Computed values

compound	symmetry	system	theory	remark	result	experiment
NiAl2	I4/mmm	+1% biaxial strain parallel to (001), zero out-of-plane strain	PBEsol	-	minimum optical phonon frequency ω_min at the Γ point (imaginary modes negative) 195.1 cm^-1	-
Mo4TiN5	R-3m	-	SevenNet-l3i5 (machine-learned potential)	without LO-TO splitting	maximum zone-center phonon frequency (no LO-TO splitting) 570 cm^-1	-
VTaO4	Cmc21	at 10 GPa	mBJ	-	total magnetic moment per atom 0.33 μB per atom	-
rutile (titanium(IV) oxide)	-	uniaxial strain ε = +3% along [110]	GW (G0W0@PBE)	-	calculated minimum direct band gap 3.301 eV	unstrained TiO2 (rutile, P42/mnm): smallest direct gap 3.2 eV
TaSiC2	R3m	-	vdW-DF-cx	-	density of states within about 0.2 eV of the Fermi energy 0.384 states/eV per atom; average electron speed at the Fermi level 3.731 10⁵ m/s	-
low quartz (silicon(IV) oxide)	-	+2% biaxial strain parallel to (0001), zero out-of-plane strain	WC	-	calculated minimum direct band gap 5.942 eV	unstrained SiO2 (P42/mnm): optical gap 8.75 eV (single crystal, 290 K, optical absorption threshold)
RuCo2NiSi8	Cm	+2% strain along the [001] axis, no transverse cell relaxation	PBEsol	-	average nearest-neighbor distance 2.330 Å; minimum distance from Ru to its nearest neighbors 2.413 Å; longest Ru bond length in the first coordination shell 2.463 Å	-
Zn2SSe	P3m1	(0001) in-plane biaxial strain of +2.25%	LDA	-	hole effective mass mh* harmonically averaged over directions 0.312 m_e; strain energy 8.977 meV per atom; direction-averaged in-plane stress σip (positive for tension) 3.241 GPa	-
Mg6ZnO7	C2/m	+1% biaxial strain parallel to (100), zero out-of-plane strain	PBEsol	-	average nearest-neighbor distance 2.117 Å; minimum distance from Zn to its nearest neighbors 2.147 Å; longest Zn bond length in the first coordination shell 2.150 Å	-
YSc2Al2N5	R3m	-	PBE	-	a-axis lattice constant 3.148 Å; unit cell dimension c 38.18 Å; crystal density 4.602 g cm⁻³; average nearest-neighbor distance 2.190 Å; minimum distance from Al to its nearest neighbors 2.133 Å; longest Al bond length in the first coordination shell 2.145 Å	-
Cu2GaInSe4	I-4	-	PET-OMat-S (machine-learned potential)	-	mean atomic volume 24.0 Å³/atom	-
KLiTa2O6	Pmm2	-	PBE	-	calculated Eg 2.17 eV	-
sodalite-type Cd4Al6O12S	-	uniaxial strain ε = -2% along [111]	PBE	-	calculated Eg 2.73 eV	-
MgZn3O4	Cm	+1% strain along the [001] axis, no transverse cell relaxation	HSE06@PBE	-	calculated Eg 3.09 eV	Mg0.25Zn0.75O (alloy, wurtzite, P63mc): band gap 3.8 eV (film, 300 K, optical absorption)
Fe7Ru	P-6m2	at 16 GPa	r²SCAN	-	mean atomic volume 9.9 Å³/atom	-
RbLi2Sb	Fm-3m	-	MACE-MPA-0 (machine-learned potential)	-	minimum optical phonon frequency ω_min at the Γ point (imaginary modes negative) 92.95 cm^-1	-
Zn2STe	P-4m2	(110) in-plane biaxial strain of -1.5%	PET-OMAD-S (machine-learned potential)	without LO-TO splitting	maximum zone-center phonon frequency (no LO-TO splitting) 270 cm^-1	-
BaLa2TiO6	R32	-	r²SCAN	-	mean atomic volume 17.8 Å³/atom	-
Nb2Co12P7	P-6	-	PBE	-	mean atomic volume 11.4 Å³/atom	-
Sn2GeSiO8	Cmmm	uniaxial strain ε = +0.75% along [010]	PBEsol	doubtful: the differences between the cells may be largely numerical noise or rounding	effective mass of electrons 0.22 m_e	-
V2SeTe	P-6m2	-	PET-OMat-S (machine-learned potential)	not the ground state	mean atomic volume 20.1 Å³/atom	-
Sn2STe	Cm	uniaxial strain ε = -1% along [100]	PBEsol	-	mean atomic volume 27.0 Å³/atom	-
wolfram (W)	Fm-3m	-	rSCAN	-	Fermi-level density of states 1.326 states/eV per atom	-
CdZnGeO4	Imma	+1% biaxial strain in the (010) plane	PBEsol	doubtful	hole effective mass mh* harmonically averaged over directions 2.699 m_e	-